Computed values

We ran r2SCAN on NbCo6Cu5 (Cmmm) (remark: doubtful: it relaxed to a cell whose proportions differ from the given one's by over 8%) and found that its net moment is 0.82 μB per atom.
When CuCr5Se8 (F-43m) (-1.2% (001) biaxial strain) is calculated with r2SCAN, the net moment is 1.07 μB per atom.
We ran r2SCAN on trichromium silicide (Cr3Si) (Fm-3m) (remark: doubtful) and found that its net moment is 0.50 μB per atom.
When NbMn2S6 (C2/m) is calculated with PBEsol+SOC, the net moment is 0.58 μB per atom.
Experimentally, Fe2AlB2 (Cmmm) has a net moment of 0.48 μB/atom (at 2 K, by magnetometry, on a single crystal). When Fe2AlB2 (Cmmm) (+3.6% shear strain between [100] and [001]) is calculated with r2SCAN, the net moment is 0.60 μB per atom.
We ran r2SCAN on TbYIn2Al4 (P4/mmm) and found that its net moment is 0.74 μB per atom.
We ran WC on MnNi6Zn (P-6m2) and found that its net moment is 0.73 μB per atom.
When TiAgCo2 (P4/mmm) is calculated with AM05, the net moment is 0.20 μB per atom.
We ran LDA on Cs2LiFeC6N6 (Fm-3m) and found that its net moment is 0.06 μB per atom.
We ran HSE06 on MnRu3Co (I4mm) (keeping the MnFe3Co lattice) and found that its net moment is 1.19 μB per atom.
When NbMnRuGa (F-43m) (-1.5% (001) biaxial strain) is calculated with PBEsol, the net moment is 0.23 μB per atom.
We ran r2SCAN on Co3NiAl2 (Cm) (+1.6% biaxial (100) strain at constant perpendicular cell length) and found that its net moment is 0.85 μB per atom.